Computed values

With DFT-PBE, we obtain for a sheet of Ta3Te2S4 (remark: doubtful: it includes the strain energy of another functional's geometry) a formation energy from the elements of -0.79 eV/atom. Calculations on YSc₂In₂N₅ in C2/m, #12 with DFT-PBE yield a CBM effective mass of 0.49 m_0. Calculations on a 2D slab of InSe (indium(II) selenide) in R3m, #160 (N = 3 layers) with HSE06@PBE yield an electron affinity (EA) of 4.44 eV. When InSe (layered, R3m) is measured, the electron affinity is 4.45 eV (few layers). With DFT-PBE, we obtain for tetragonal strontium hafnium oxide in I4/mcm, #140 a theoretical lowest direct band-gap energy E_dir of 4.251 eV. As measured, SrHfO3 (Pnma) has a band gap of 6.1 eV (film, spectroscopic ellipsometry).